{"compound": "Cd2SnSiP4", "space_group": "I-4, no. 82", "method": "HSE", "calculated direct gap Eg^dir [eV]": 2.03}
{"compound": "Ca4ZnO5", "space_group": "C2/m, no. 12", "method": "HSE", "calculated direct gap Eg^dir [eV]": 5.03, "D_calc [g/cm^3]": 3.92, "formation energy ΔEcp relative to the most competing phases [meV per atom]": 68}
{"compound": "Pb2CrO5", "space_group": "C2/m, no. 12", "method": "HSE", "calculated direct gap Eg^dir [eV]": 3.30, "D_calc [g/cm^3]": 6.77, "formation energy ΔEcp relative to the most competing phases [meV per atom]": -28, "measured": "density = 7.073 g/cm³ (phoenicochroite, from unit cell, X-ray)"}
{"compound": "ZnIn2SiN4", "space_group": "I-42m, no. 121", "method": "HSE", "calculated direct gap Eg^dir [eV]": 2.29}
{"compound": "Ca3Nb2O8", "space_group": "R-3m, no. 166", "method": "HSE", "calculated direct gap Eg^dir [eV]": 5.79}
{"compound": "AgVOF4", "space_group": "P2_1/c, no. 14", "method": "HSE06+D3", "calculated direct gap Eg^dir [eV]": 3.65, "D_calc [g/cm^3]": 4.45, "formation energy ΔEcp relative to the most competing phases [meV per atom]": -47}
{"compound": "BaMg5Bi4", "space_group": "P-3m1, no. 164", "method": "HSE", "calculated direct gap Eg^dir [eV]": 0.66}
{"compound": "Sr2Ta2O7", "space_group": "Cmcm, no. 63", "method": "HSE", "calculated direct gap Eg^dir [eV]": 4.50, "calculated Eg (with SOC) [eV]": 4.47, "D_calc [g/cm^3]": 6.99, "formation energy ΔEcp relative to the most competing phases [meV per atom]": -21, "measured": "band gap = 4.6 eV"}
{"compound": "KZn4P3", "space_group": "R-3m, no. 166", "method": "r²SCAN", "calculated direct gap Eg^dir [eV]": 0.99}
{"compound": "Hg3SeS2", "space_group": "Imm2, no. 44", "method": "HSE", "calculated direct gap Eg^dir [eV]": 0.12, "D_calc [g/cm^3]": 7.61, "formation energy ΔEcp relative to the most competing phases [meV per atom]": 3}
{"compound": "MgHg4Se5", "space_group": "I-4", "method": "HSE", "calculated direct gap Eg^dir [eV]": 0.58}
{"compound": "BaZnCl4", "space_group": "Pnna", "method": "HSE06+D3", "calculated direct gap Eg^dir [eV]": 6.27, "D_calc [g/cm^3]": 3.45, "formation energy ΔEcp relative to the most competing phases [meV per atom]": -10}
{"compound": "ZrSnO4", "space_group": "Cmmm", "method": "HSE06+D3", "calculated direct gap Eg^dir [eV]": 4.08, "D_calc [g/cm^3]": 6.21, "formation energy ΔEcp relative to the most competing phases [meV per atom]": 49}
{"compound": "Cu2Al2Te3Se", "space_group": "C2, no. 5", "method": "HSE", "calculated direct gap Eg^dir [eV]": 2.05, "calculated Eg (with SOC) [eV]": 1.89}
{"compound": "Tl2Ti4O9", "space_group": "C2/m, no. 12", "method": "HSE", "calculated direct gap Eg^dir [eV]": 4.12}
{"compound": "TiV2O4", "space_group": "Cmmm, no. 65", "method": "HSE", "calculated direct gap Eg^dir [eV]": 1.38}
{"compound": "V2O5", "space_group": "Pnma, no. 62", "method": "HSE06+D3", "calculated direct gap Eg^dir [eV]": 3.87, "D_calc [g/cm^3]": 3.46, "formation energy ΔEcp relative to the most competing phases [meV per atom]": 16, "measured": "V2O5 (Pmmn): smallest direct gap = 2.3 eV (powder, diffuse reflectance); V2O5 (orthorhombic, Pmmn): density = 3.35 g/cm³"}
{"compound": "ordered In1.5Ga0.5O3", "space_group": "R-3, no. 148", "method": "HSE", "calculated direct gap Eg^dir [eV]": 3.14}
{"compound": "Ag2InAlTe4", "space_group": "I-4, no. 82", "method": "HSE", "calculated direct gap Eg^dir [eV]": 1.52}
{"compound": "BaAg2GeTe4", "space_group": "I222, no. 23", "method": "HSE", "calculated direct gap Eg^dir [eV]": 0.11, "calculated Eg (with SOC) [eV]": 0.24, "D_calc [g/cm^3]": 5.84, "formation energy ΔEcp relative to the most competing phases [meV per atom]": 8}
{"compound": "LiScVO4", "space_group": "Imma", "method": "HSE", "calculated direct gap Eg^dir [eV]": 3.02}
{"compound": "Al2HfO5", "space_group": "Cmcm, no. 63", "method": "HSE", "calculated direct gap Eg^dir [eV]": 6.82}
{"compound": "WTeS", "space_group": "P-3m1, no. 164", "method": "HSE", "calculated direct gap Eg^dir [eV]": 1.93}
{"compound": "In2ZrF6", "space_group": "P-3m1, no. 164", "method": "HSE06+D3", "calculated direct gap Eg^dir [eV]": 2.81, "D_calc [g/cm^3]": 3.82, "formation energy ΔEcp relative to the most competing phases [meV per atom]": 65}